tetragonal CaFe2B2 in #139
functional: DFT (r2SCAN)
density: 4.41 g/cm3
cohesive energy Ec: 4.92 eV/atom
DOS at EF: 0.424 per eV per atom

monoclinic Li3OsO4 in #15
functional: DFT (r2SCAN)
calculated minimum direct energy gap: 1.39 eV

tetragonal TaNiOs2 in #123
functional: DFT (r2SCAN)
calculated band gap Eg: 0.0 eV

HSF in P-4
functional: r2SCAN+D4
atomic volume: 13 Å^3/atom

triclinic CuMnO3 in #2
functional: DFT (PBE)
atomic volume: 10 Å^3/atom

double perovskite LiLa2OsO6
functional: DFT (r2SCAN)
largest local moment: 1.33 μB
saturation magnetisation μ_0M_s: 0.00 T
energy by which FM order is favored over the best competing order: -22 meV per magnetic atom
observed: ordered moment 1.81 μB (for Os, at 3.5 K, by neutron diffraction, on a powder)

orthorhombic CuVO3 in #63
functional: DFT (r2SCAN)
atomic volume: 14 Å^3/atom

orthorhombic MgMnCl4 in #43
functional: r2SCAN+U+rVV10
formation enthalpy: -1.9 eV/atom

NaBiO2 in Pm
functional: r2SCAN+rVV10
density: 7.29 g/cm3
cohesive energy Ec: 3.80 eV/atom

chalcopyrite AgAlTe2
functional: r2SCAN+rVV10
G: 17 GPa
Young's modulus: 46 GPa

KAlSeCl2 in Ima2
functional: DFT (r2SCAN)
formation enthalpy: -1.7 eV/atom

rhombohedral Na4Li in #166
functional: DFT (r2SCAN)
atomic volume: 34 Å^3/atom